Simulation summary

DFT-HSE06 predicts that ScCo2Si2 (I4/mmm) has a computed band gap of 0.00 eV.

AM05 predicts that rhombohedral WAl$_5$ (R$\bar{3}$c) (remark: doubtful: it includes the strain energy of another functional's geometry) has a formation energy of -0.14 eV per atom.

DFT-PBEsol gives tetragonal Pd$_2$CuSn (I4/mmm) (-4.5% biaxial strain parallel to (010)) a volume of 14.8 Å³ per atom.

DFT-PBEsol gives tetragonal Ti$_3$Mo$_2$Ni (P4/mmm) a volume of 14.6 Å³ per atom.

DFT-PBEsol gives rhombohedral SrNiAuCd (R3m) a density of states within about 0.2 eV of the Fermi level of 0.483 states/eV per atom and a mean Fermi velocity of 5.294 10⁵ m/s.

DFT-PBEsol predicts that hexagonal TiAs (P$\bar{6}$m2) (-2% biaxial strain parallel to (0001)) has a computed band gap of 0.00 eV. Measurements on unstrained TiAs (P63/mmc) find a band gap of 0 eV (metallic, no gap).

rVV10 predicts that trigonal HfTi$_2$S$_6$ (P$\bar{3}$1m) (-1.5% biaxial strain parallel to (0001)) (remark: without LO-TO splitting) has a highest zone-center phonon of 341 cm⁻¹.

mTASK gives CsAgCaH4 (I4mm) a computed band gap of 3.11 eV.

DFT-r2SCAN predicts that monoclinic ordered SrGaAlTe$_{0.5}$S$_{3.5}$ (Cm) (+2.4% [100] uniaxial strain, lateral dimensions fixed) (remark: doubtful: two programs disagree under PBEsol) has a longest distance from S to its first shell of neighbours of 2.307 Å.

DFT-HSE06 gives tetragonal ordered PbS$_{0.2}$Se$_{0.6}$Te$_{0.2}$ (I4mm) a computed smallest direct gap of 0.859 eV.

r2SCAN+rVV10 gives HgGaCl (P3m1) an elastic Debye temperature of 88.38 K.

DFT-PBEsol predicts that orthorhombic ordered CuIn$_{0.5}$Ga$_{0.5}$SeS (Fmm2) (-2.25% [010] uniaxial strain, lateral dimensions fixed) has a lowest optical phonon at the zone centre (negative if imaginary) of 54.48 cm⁻¹.

SOGGA predicts that tetragonal Al$_4$NP$_2$Sb (P$\bar{4}$m2) has a volume of 18.8 Å³ per atom.

DFT-PBEsol predicts that tetragonal ordered Sr$_{0.5}$Ca$_{0.5}$O (I4$_1$/amd) (-3% [110] uniaxial strain) has a volume of 15.0 Å³ per atom.

DFT-HSE06 gives trigonal GaBAs$_2$ (P3m1) a computed smallest direct gap of 0.924 eV.

SevenNet-0 (machine-learned potential) predicts that monoclinic Cu$_2$CdSiSTe$_3$ (Cm) has a shear modulus (Hill average) of 12.05 GPa, a Young's modulus (Hill average) of 33.24 GPa, a Poisson's ratio (Hill average) of 0.379, a longitudinal speed of sound in a polycrystal of 3.382 km/s, a transverse speed of sound in a polycrystal of 1.493 km/s and an elastic Debye temperature of 168.9 K.